Calculated properties

KH2PO4 [Fdd2, No. 43]; HSE06; calculated band gap 7.56 eV; vs observed: KH2PO4 (tetragonal paraelectric, I-42d): band gap 7.6 eV
NaFe3H6 [C2/m]; r²SCAN; calculated band gap 0.00 eV